Computed values

trigonal Ge₃Si₃C₂ (P3m1), neutral missing silicon atom (site 1 of 3), 32-atom cell / r²SCAN / largest displacement magnitude among host-lattice atoms: 0.236 angstrom
monoclinic ScInAl₂N₄ (Pm), germanium at the nitrogen position (next to 3 Al and 1 In), 1 in 16 / MACE-MPA-0 (machine-learned potential) / substitutional energy: 3.93 eV
CoNiCuAl3 (Amm2), (010) surface, 8.2 Å film / r²SCAN / nearest-neighbor distance averaged over all atoms: 2.442 angstrom / film thickness (nucleus to nucleus): 6.446 angstrom / smallest interatomic separation: 2.372 angstrom
CdI2-type hafnium(IV) selenide / PBE+D3(BJ) / cell parameter a: 3.713 angstrom / lattice constant c: 6.081 angstrom / crystallographic density D_x: 7.694 g/cm^3 / nearest-neighbor distance averaged over all atoms: 2.666 angstrom / mean spacing of neighbouring layers: 6.081 angstrom; vs expt.: a = 3.748 Å (CdI2 type), density = 7.46 g/cm³
(100) tetragonal LiSc₂Ga₂ surface (P4/mbm), 13.7 Å film / PBE / average DOS within approximately ±0.2 eV of the Fermi level: 1.001 states/eV per atom
(0001) rhombohedral boron subphosphide surface (R-3m), 7.9 Å film / LDA / E_vac − E_VBM: 5.70 eV
(110) cubic rubidium auride surface (Pm-3m), 17.8 Å film / vdW-DF-C09 / E_vac − E_VBM: 2.16 eV
α-beryllium dichloride / r2SCAN+D3(BJ) / cell parameter a: 5.144 angstrom / unit cell dimension b: 9.683 angstrom / lattice constant c: 5.201 angstrom; vs expt.: a = 5.285, b = 9.807, c = 5.227 Å (diffraction, on the paper's own axes)
alpha-PbO2-type silicon(IV) oxide / PBEsol / heat of formation: -2.77 eV per atom; vs expt.: SiO2 (cristobalite): formation enthalpy = -909.5 kJ/mol (298 K)
theta-aluminum(III) oxide, neutral hydrogen in an interstitial position, 30-atom cell / PBE0@PBE / computed energy of the lowest unoccupied state relative to the highest occupied state: 3.480 eV / total magnetization of the cell: 1 μB / largest local magnetic moment (spin contribution): 0.166 μB
(110) zircon-type hafnium(IV) silicate surface, 4.6 Å film / PW91 / E_vac − E_VBM: 7.91 eV
trigonal SnBi₄Te₇ (P-3m1), neutral tellurium antisite on the bismuth site (site 2 of 2), 36-atom cell / rev-vdW-DF2 / average displacement of first-nearest-neighbor atoms away from the defect site: -0.026 angstrom / largest displacement magnitude among host-lattice atoms: 0.066 angstrom
hexagonal SrGaGe (P-6m2) / TPSS / computed bandgap: 0.00 eV
orthorhombic MgAl₃ (Cmmm), zinc at the magnesium position, 1 in 8 / PBEsol / substitutional energy: 0.06 eV
monoclinic ZrSnSe₄ (P2/m) / r²SCAN / average DOS within approximately ±0.4 eV of the Fermi level: 0.177 states/eV per atom
orthorhombic Ta₂SiGe (Imm2), gallium at the silicon position, 1 in 8 / PBE / cell parameter a: 3.231 angstrom / unit cell dimension b: 8.212 angstrom / lattice constant c: 5.010 angstrom / mean dopant–neighbour distance over the 12 closest atoms: 2.885 angstrom / volume change per atom: 0.150 %
(10-10) trigonal Li₃YBi₂ surface (P-3m1), 16.1 Å film / PBE (remark: doubtful) / average DOS within approximately ±0.2 eV of the Fermi level: 0.097 states/eV per atom
TiCrC2 (R-3m), (11-20) surface, 5.9 Å film / PBEsol (remark: doubtful) / surface energy σ: 3.11 J m-2
trigonal Hf₂ZrCN₂ (P-3m1), neutral missing nitrogen atom, 24-atom cell / PBEsol / average DOS within approximately ±0.4 eV of the Fermi level: 0.273 states/eV per atom
monoclinic Ga₃Al₂N₅ (Cm), tin at the aluminum position (site 1 of 2), 1 in 6 / PET-OMat-S (machine-learned potential) / substitutional energy: 3.89 eV
1T-titanium(IV) telluride (P-3m1), 2D sheet, 1 layer / PBE / electron work function: 4.74 eV; vs expt.: TiTe2 (1T-CdI2 type, P-3m1): work function = 5.5 eV ((001) face, very-low-energy electron diffraction)
Pt2SSe3 (Pm), sheet, 2 layers / r²SCAN (remark: doubtful) / electron affinity (EA): 4.56 eV
tetragonal Hf₃TiO₈ (I-42m), neutral oxygen self-interstitial, 24-atom cell, from the pure elements / LDA (remark: doubtful: it includes the strain energy of another functional's geometry) / formation enthalpy: 0.89 eV
layered Li₂MnO₃ (C2/m) / r²SCAN / largest local magnetic moment (spin contribution): 2.744 μB; vs expt.: ordered moment = 2.296 μB (single crystal, for Mn, 10 K, single-crystal neutron diffraction)
monoclinic SbAs₃Ta₄O₁₆ (P2) / MACE-MPA-0 (machine-learned potential) / highest Γ-point phonon frequency of the simulation cell: 906.2 1/cm
Cr3Si-type Nb₃Sb / PBEsol / volume: 18.0 A^3/atom; vs expt.: volume = 18.24 Å³/atom (diffraction)
hexagonal WMoS₂Te₂ (P-6m2), selenium at the sulfur position, 1 in 8 / LDA (remark: doubtful: it includes the strain energy of another functional's geometry) / substitutional energy: 0.40 eV
orthorhombic SnSiO₄ (Cmmm) / PBEsol+D3 (remark: doubtful: it includes the strain energy of another functional's geometry) / heat of formation: -2.19 eV per atom
Co3NiFe8 (Pm-3m), neutral Ni-on-Co antisite, 24-atom cell / PBEsol / average displacement of first-nearest-neighbor atoms away from the defect site: 0.014 angstrom / largest displacement magnitude among host-lattice atoms: 0.014 angstrom
(11-20) trigonal MgZn₂O₃ surface (P3m1), 8.2 Å film / MACE-MPA-0 (machine-learned potential) / surface energy σ: 1.08 J m-2
orthorhombic lithium tellurate (Cmcm) / PBEsol (remark: doubtful) / m_h* (harmonic average over directions): 2.427 m₀
trigonal Al₃PAsSb (P3m1), neutral oxygen in an interstitial position, 24-atom cell / HSE03 / computed largest energy gap near the Fermi level: 0.806 eV / computed energy of the lowest unoccupied state relative to the highest occupied state: 0.806 eV